First-principles data

Compound & Space group & Case & lab value & Theory & Remark & Result \\
\hline
OsRh3B8 & Amm2 & - & - & rev-vdW-DF2 & doubtful: it includes the strain energy of another functional's geometry & ΔHf -0.10 eV atom⁻¹ \\
TiGe3O8 & C2/m & - & - & DFT (PBE) & - & unit-cell edge length a 9.041 Å; unit cell dimension b 5.871 Å; c lattice constant 4.524 Å; crystal density 5.447 g/cc; average nearest-neighbor distance ⟨dNN⟩ 1.912 Å; lattice parameter β (conventional cell) 90.19 ° \\
Ni3Au2Cd3 & Pmmm & -0.8% biaxial strain in the (001) plane & - & r2SCAN meta-GGA & - & average DOS within approximately ±0.2 eV of the Fermi level 0.373 states/eV per atom; E(ε) − E(0) 1.041 meV/atom; mean in-plane stress σ∥ (positive = tensile) -1.304 GPa \\
Rb3Cl2I & P-6m2 & - & - & DFT (PBE) & - & orientationally averaged effective hole mass (harmonic average) 1.265 m_0 \\
MoSiC2 & P3m1 & +3% uniaxial strain along [0001], other dimensions held & - & DFT (PBEsol) & - & average DOS within approximately ±0.2 eV of the Fermi level 0.298 states/eV per atom; mean carrier speed at the Fermi energy 3.773 10⁵ m/s; E(ε) − E(0) 14.22 meV/atom; σ_uniaxial (tensile > 0) 12.73 GPa \\
SrAl2HfO6 & Imm2 & +3% biaxial strain in the (100) plane & - & HSE06@PBE & - & calculated Eg^dir 6.008 eV \\
full-Heusler LiPd2Ge & - & - & - & DFT-LDA & - & incompressibility 157 GPa \\
ordered InSe0.5S0.5 & Pm & (001)-plane biaxial strain: +1.2% & - & PBE+D3(BJ) & - & unit-cell edge length a 6.933 Å; unit cell dimension b 4.007 Å; c lattice constant 16.38 Å; crystal density 5.020 g/cc; average nearest-neighbor distance ⟨dNN⟩ 2.594 Å; d_min(S–first shell) 2.549 Å \\
half-Heusler NiZnSb & - & - & - & PET-OMat-S (machine-learned potential) & - & average volume per atom 17.5 Å3/atom \\
RuNi2Si6 & P-3m1 & - & - & PET-OMat-S (machine-learned potential) & - & ΔHf -0.35 eV atom⁻¹ \\
TaW3 & P2/m & - & - & SevenNet-0 (machine-learned potential) & - & average volume per atom 16.6 Å3/atom \\
ordered Sn0.5Ge0.5 & R-3m & - & - & revTPSS & - & average volume per atom 29.2 Å3/atom \\
Mg2Cd2I5Cl3 & - & two-dimensional (2D) nanosheet, +1% in-plane biaxial strain & - & MACE-MPA-0 (machine-learned potential) & - & E(ε) − E(0) 0.999 meV/atom; mean in-plane 2D stress (positive = tensile) 0.320 N/m \\
Sb2S2Te & I41md & - & - & r2SCAN meta-GGA & doubtful: it includes the strain energy of another functional's geometry & ΔHf -0.07 eV atom⁻¹ \\
Nb3Mo3Al2 & Pmm2 & +0.8% uniaxial strain parallel to [100] & - & DFT (PBEsol) & - & average volume per atom 16.0 Å3/atom \\
Sc5In2N7 & C2/m & - & - & SevenNet-l3i5 (machine-learned potential) & - & lowest q = 0 optical phonon frequency ν_opt (minus sign if imaginary) 116.0 cm-1 \\
InGa5PAs5 & P3m1 & - & - & HSE06 hybrid DFT & - & calculated bandgap energy 0.93 eV \\
SrPbZr2O6 & Pmm2 & - & - & SevenNet-l3i5 (machine-learned potential) & - & average volume per atom 15.1 Å3/atom \\
ordered Ga0.75In0.25N & Cm & - & Ga0.75In0.25N (alloy, wurtzite, P63mc): band gap = 2.71 eV (film, spectroscopic ellipsometry) & HSE06@PBE & - & calculated Eg^dir 1.931 eV \\
HfZr2TiS8 & Pmm2 & - & - & PBE+U & - & highest spin moment of any atom 0.296 μ_B \\
cubic CsPbBr3 & Pm-3m & +2% biaxial strain in the (111) plane & - & HSE06 hybrid DFT & - & calculated bandgap energy 2.29 eV \\
cadmium hafnate (CdHfO3) & Pnma & - & - & LAK & - & calculated Eg^dir 3.434 eV \\
ordered W0.25Mo0.75O3 & Pm & - & - & DFT (PBEsol) & doubtful: it includes the strain energy of another functional's geometry & ΔHf -1.99 eV atom⁻¹ \\
ordered Si0.5Ge0.5 & P6_3/mmc & - & - & DFT (PBEsol) & - & crystal density 4.759 g/cc; average nearest-neighbor distance ⟨dNN⟩ 2.600 Å; unit-cell edge length a 3.712 Å; c lattice constant 5.891 Å; d_min(Si–any atom) 2.600 Å \\